Calculated properties

Compound; Symmetry; Case; experimental value; Functional; Result
Ga2SiS; I-42d; -; -; r²SCAN; "density ρ 3.850 g/cm^3; mean nearest-neighbour distance 2.392 Å; a 5.536 Å; unit-cell parameter c 11.24 Å; mean distance between the sulfur site and the 4 closest atoms 2.444 Å"
K2CaSnGeS4; Cm; -; -; PBEsol; "density ρ 3.160 g/cm^3; mean nearest-neighbour distance 2.629 Å; a 16.45 Å; b-axis lattice constant 3.907 Å; unit-cell parameter c 8.070 Å; lattice parameter β (conventional cell) 117.5 degrees"
TiAg3; P63/mmc; -; -; r²SCAN; "density ρ 8.924 g/cm^3; mean nearest-neighbour distance 2.883 Å; a 5.840 Å; unit-cell parameter c 4.680 Å; average bond length from Ti to its 12 closest atoms 2.901 Å; average bond length from Ag to its 12 closest atoms 2.902 Å"
TiNbSnC; P-3m1; -; -; r²SCAN; "density ρ 7.316 g/cm^3; mean nearest-neighbour distance 2.367 Å; a 3.211 Å; unit-cell parameter c 13.80 Å; mean distance between the tin site and the 12 closest atoms 3.090 Å"
antiperovskite Sr3PbO; Pm-3m; +1% biaxial strain in the (110) plane; -; r²SCAN; "density ρ 5.757 g/cm^3; mean nearest-neighbour distance 2.805 Å; shortest Pb–neighbor distance in the first coordination shell 3.639 Å; distance from lead to the furthest atom in its first coordination sphere 3.691 Å; strain perpendicular to the (110) plane -0.392 %"
Ca2AsP7; P1; -; -; PBEsol; "density ρ 2.681 g/cm^3; mean nearest-neighbour distance 2.315 Å; a 5.194 Å; b-axis lattice constant 5.724 Å; unit-cell parameter c 7.828 Å; mean distance between the calcium site and the 6 closest atoms 2.943 Å"
CSi2; Imm2; -; -; r²SCAN; "density ρ 2.924 g/cm^3; mean nearest-neighbour distance 1.978 Å; a 3.208 Å; b-axis lattice constant 10.09 Å; unit-cell parameter c 4.786 Å; mean distance between the carbon site and the 4 closest atoms 1.929 Å"
Ca3Al2Te6; R3; -; -; r²SCAN; "density ρ 3.691 g/cm^3; mean nearest-neighbour distance 2.741 Å; a 8.665 Å; unit-cell parameter c 19.51 Å; mean distance between the calcium site and the 4 closest atoms 3.049 Å"
A15 V3Pt; -; -1.5% uniaxial deformation along [110]; -; r²SCAN; "density ρ 10.62 g/cm^3; mean nearest-neighbour distance 2.450 Å; shortest V–neighbor distance in the first coordination shell 2.377 Å; distance from vanadium to the furthest atom in its first coordination sphere 2.947 Å; mean transverse strain ε_trans 0.480 %"
BaCd2Ge2; I4/mmm; -; a = 4.678, c = 11.44 Å (298 K, diffraction); PBEsol; "density ρ 6.941 g/cm^3; mean nearest-neighbour distance 2.838 Å; a 4.647 Å; unit-cell parameter c 11.24 Å; mean distance between the cadmium site and the 4 closest atoms 2.786 Å"
SrCa2Zn2Ga2; R-3m; -; -; r²SCAN; "density ρ 4.062 g/cm^3; mean nearest-neighbour distance 2.845 Å; a 4.530 Å; unit-cell parameter c 30.22 Å; mean distance between the calcium site and the 10 closest atoms 3.280 Å"
BaSrPdMg; R3m; -; -; r²SCAN; "density ρ 3.829 g/cm^3; mean nearest-neighbour distance 3.063 Å; a 4.623 Å; unit-cell parameter c 25.00 Å; mean distance between the magnesium site and the 3 closest atoms 2.669 Å"
MgZnO2; R-3m; -; -; r²SCAN; "density ρ 5.315 g/cm^3; mean nearest-neighbour distance 2.107 Å; a 3.001 Å; unit-cell parameter c 14.63 Å; shortest distance between zinc and a neighbouring atom 2.141 Å"
K3SbS3; R3m; -; -; r²SCAN; "density ρ 2.594 g/cm^3; mean nearest-neighbour distance 2.739 Å; a 10.80 Å; unit-cell parameter c 6.378 Å; avg. 1NN shell distance (S site) 2.422 Å"
Hf2V3Co; R-3m; -; -; r²SCAN; "density ρ 10.20 g/cm^3; mean nearest-neighbour distance 2.673 Å; a 5.095 Å; unit-cell parameter c 12.36 Å; mean distance between the cobalt site and the 12 closest atoms 2.758 Å"
Ga2BAs3; Imm2; -; -; r²SCAN; "density ρ 5.348 g/cm^3; mean nearest-neighbour distance 2.213 Å; a 3.773 Å; b-axis lattice constant 11.37 Å; unit-cell parameter c 5.430 Å; avg. 1NN shell distance (As site) 2.246 Å"
BaHOBr; P6_3mc; -; -; HSE06; "density ρ 4.058 g/cm^3; mean nearest-neighbour distance 1.931 Å; a 4.483 Å; unit-cell parameter c 11.01 Å; mean distance between the barium site and the 3 closest atoms 2.668 Å"
Cs5RbAu2Br4; C2; -; -; r²SCAN; "density ρ 4.261 g/cm^3; mean nearest-neighbour distance 3.568 Å; a 8.863 Å; b-axis lattice constant 15.41 Å; unit-cell parameter c 8.858 Å; lattice parameter β (conventional cell) 109.5 degrees"
Ti2VC2Si; P3m1; -; -; r²SCAN; "density ρ 4.805 g/cm^3; mean nearest-neighbour distance 2.171 Å; a 3.026 Å; unit-cell parameter c 17.33 Å; avg. 1NN shell distance (V site) 2.085 Å"
HfZrTiTeS5; P1; -; -; r2SCAN+D3(BJ); "density ρ 4.787 g/cm^3; mean nearest-neighbour distance 2.501 Å; a 6.140 Å; b-axis lattice constant 6.275 Å; unit-cell parameter c 6.280 Å; average bond length from S to its 3 closest atoms 2.511 Å"
Na3MnH6; R-3; -; -; r²SCAN; "density ρ 2.032 g/cm^3; mean nearest-neighbour distance 1.843 Å; a 5.357 Å; unit-cell parameter c 12.82 Å; mean distance between the manganese site and the 6 closest atoms 1.643 Å"
MnPd5; Cmmm; -; -; r²SCAN; "density ρ 10.92 g/cm^3; mean nearest-neighbour distance 2.744 Å; a 3.888 Å; b-axis lattice constant 11.78 Å; unit-cell parameter c 3.899 Å; mean distance between the manganese site and the 12 closest atoms 2.751 Å"
Cd3MgS2Se2; R3m; -; -; HSE06; "density ρ 4.569 g/cm^3; mean nearest-neighbour distance 2.540 Å; a 4.220 Å; unit-cell parameter c 41.27 Å; mean distance between the magnesium site and the 4 closest atoms 2.544 Å"
Cd2Sn2SSe3; P3m1; -; -; HSE06; "density ρ 4.760 g/cm^3; mean nearest-neighbour distance 2.693 Å; a 4.239 Å; unit-cell parameter c 16.39 Å; mean distance between the tin site and the 4 closest atoms 2.928 Å"